Simulation summary

r²SCAN+D3 gives antifluorite Na2O a lattice constant a of 5.451 Å. When it is measured, a = 5.561 Å (antifluorite).

optB88-vdW predicts that TiCl4 (space group P21/c) has a lattice constant a of 9.583 Å, a lattice constant b of 6.423 Å, a lattice constant c of 9.596 Å and a cell angle β of 102.07 degrees.

r²SCANh predicts that the osmium germanide OsGe2 (space group #12) has a lattice constant a of 8.970 Å, a lattice constant b of 3.094 Å, a lattice constant c of 7.697 Å and a cell angle β of 119.23 degrees.

GGA-PBE predicts that the calcium iridium oxide CaIrO3 (space group #63) has a lattice constant a of 3.204 Å, a lattice constant b of 9.865 Å and a lattice constant c of 7.338 Å. When it is measured, a = 3.143, b = 9.857, c = 7.292 Å (on the paper's own axes).

HSE predicts that the ruthenium oxide RuO2 (space group #136) has a lattice constant a of 4.499 Å and a lattice constant c of 3.095 Å. As measured, RuO2 (P42/mnm) has a = 4.51, c = 3.11 Å (tetragonal).

r²SCAN+rVV10 gives the calcium tantalum oxide CaTa4O11 (space group #182) a lattice constant a of 6.204 Å and a lattice constant c of 12.269 Å. Experiment gives CaTa4O11 (P6322) a = 6.217, c = 12.271 Å (X-ray diffraction).

revPBE gives cubic Laves phase YIr2 a lattice constant a of 7.610 Å. Measurements on it find a = 7.5 Å (diffraction).

vdW-DF3-opt2 gives B2 CsAu a lattice constant a of 4.214 Å. As measured, it has a = 4.262 Å (diffraction).

GGA-PBEsol predicts that the zirconium oxide ZrO2 (space group #137) has a lattice constant a of 3.584 Å and a lattice constant c of 5.179 Å. When ZrO2 (P42/nmc) is measured, a = 5.11 Å (tetragonal, face-centred fluorite-type cell).

HSE predicts that 211 MAX phase Cr2AlC has a lattice constant a of 2.883 Å and a lattice constant c of 13.028 Å. Measurements on it find a = 2.862, c = 12.832 Å (Cr2AlC type).

BLYP predicts that paraelectric SbSI (remark: it relaxed far from the starting structure) has a lattice constant a of 12.086 Å, a lattice constant b of 4.291 Å and a lattice constant c of 13.047 Å. Experiment gives it a = 8.52, b = 4.1, c = 10.13 Å (diffraction, on the paper's own axes).

DFT-LDA gives UB4 (space group P4/mbm) a lattice constant a of 6.931 Å and a lattice constant c of 3.894 Å. As measured, it has a = 7.075, c = 3.979 Å (UB4 type, X-ray diffraction).

revPBE+D3 gives La2Ti2O7 (space group P21) a lattice constant a of 7.772 Å, a lattice constant b of 5.557 Å, a lattice constant c of 13.069 Å and a cell angle β of 98.59 degrees. As measured, it has a = 7.809, b = 5.546, c = 13.014 Å (powder diffraction, on the paper's own axes).

GGA-PBEsol predicts that KAg2SbS4 (space group I-42m) has a lattice constant a of 6.698 Å and a lattice constant c of 8.803 Å. Experimentally, it has a = 6.886, c = 8.438 Å (diffraction).

HSEsol predicts that Nb5Ge3 (space group I4/mcm) has a lattice constant a of 10.091 Å and a lattice constant c of 5.075 Å. As measured, Nb5Ge3 (I4/mcm) has a = 10.14, c = 5.15 Å (W5Si3 type).

MS2 gives CeSn3 (space group Pm-3m) a lattice constant a of 4.705 Å. When CeSn3 (Pm-3m) is measured, a = 4.71 Å (L1_2).

r²SCAN gives the nickel niobium oxide NiNb2O6 (space group #60) a lattice constant a of 14.033 Å and a lattice constant b of 5.685 Å. When NiNb2O6 (Pbcn) is measured, a = 14.032, b = 5.687, c = 5.033 Å (diffraction, on the paper's own axes).

vdW-DF2 gives La4Ni3O10 (space group Cmce) a lattice constant a of 5.491 Å, a lattice constant b of 29.404 Å and a lattice constant c of 5.622 Å. Experiment gives it a = 5.413, b = 27.96, c = 5.462 Å (diffraction, on the paper's own axes).

revPBE gives Th3P4-type Nd3Te4 a lattice constant a of 9.618 Å. In experiments on Nd3Te4 (I-43d), a = 9.43 Å (diffraction).

revTPSS predicts that BaZnOS (space group #63) has a lattice constant a of 3.958 Å, a lattice constant b of 12.833 Å and a lattice constant c of 6.103 Å. Measurements on BaZnOS (Cmcm) find a = 3.962, b = 12.854, c = 6.117 Å (240 K, diffraction, on the paper's own axes).

SCAN predicts that orthorhombic perovskite NdScO3 has a lattice constant a of 5.777 Å, a lattice constant b of 8.007 Å and a lattice constant c of 5.568 Å. In the lab, it shows a = 5.777, b = 8.005, c = 5.577 Å (diffraction, on the paper's own axes).

r²SCANh predicts that monoclinic WO3 (space group #14) has a lattice constant a of 7.320 Å, a lattice constant b of 7.553 Å, a lattice constant c of 10.595 Å and a cell angle β of 133.11 degrees. Experiment gives it a = 7.297, b = 7.528, c = 7.68 Å (monoclinic, powder, P21/n setting, XRD Rietveld refinement, on the paper's own axes).

GGA-PBE gives zinc-blende CuCl (space group F-43m) a lattice constant a of 5.423 Å. As measured, it has a = 5.406 Å (γ, cubic, 298 K).

optB86b-vdW gives intermetallic ScPd (space group #221) a lattice constant a of 3.283 Å. Experimentally, it has a = 3.283 Å (diffraction).

GGA-PBEsol gives cubic Y2O3 (space group #206) a lattice constant a of 10.544 Å. Measurements on it find a = 10.603 Å (cubic).

revTPSS gives the cerium ruthenium silicide CeRu2Si2 (space group #139) a lattice constant a of 4.160 Å and a lattice constant c of 9.605 Å. Experimentally, CeRu2Si2 (I4/mmm) has a = 4.185, c = 9.794 Å (diffraction).

MS2 predicts that the chromium phosphide CrP4 (space group #15) has a lattice constant a of 5.181 Å, a lattice constant b of 10.856 Å, a lattice constant c of 5.918 Å and a cell angle β of 111.51 degrees. When CrP4 (C2/c) is measured, a = 5.191, b = 10.76, c = 5.771 Å (on the paper's own axes).

optB86b-vdW gives the europium manganese oxide EuMnO3 (space group #62) a lattice constant a of 5.394 Å, a lattice constant b of 7.619 Å and a lattice constant c of 5.388 Å. Measurements on it find a = 5.866, b = 7.448, c = 5.34 Å (diffraction, on the paper's own axes).

HSE06+D3 predicts that orthorhombic Ag2CrO4 (remark: D3 may have made this false) has a lattice constant a of 10.053 Å, a lattice constant b of 6.909 Å and a lattice constant c of 5.532 Å. As measured, it has a = 10.065, b = 7.013, c = 5.538 Å (powder X-ray diffraction, on the paper's own axes).

B3LYP gives Rb2CO3 (space group P21/c) a lattice constant a of 5.972 Å, a lattice constant b of 10.164 Å, a lattice constant c of 7.703 Å and a cell angle β of 94.56 degrees.

vdW-DF-cx predicts that the palladium hydride PdH (space group #225) has a lattice constant a of 4.084 Å. When PdH (Fm-3m) is measured, a = 4.11 Å (β, NaCl type, extrapolated to stoichiometric PdH).

r²SCAN+D3 gives alpha-Bi2O3 (space group #14) a lattice constant a of 5.858 Å, a lattice constant b of 8.103 Å, a lattice constant c of 7.463 Å and a cell angle β of 112.80 degrees. When it is measured, a = 5.849, b = 8.164, c = 7.504 Å (alpha, monoclinic, 300 K, synchrotron powder XRD, on the paper's own axes).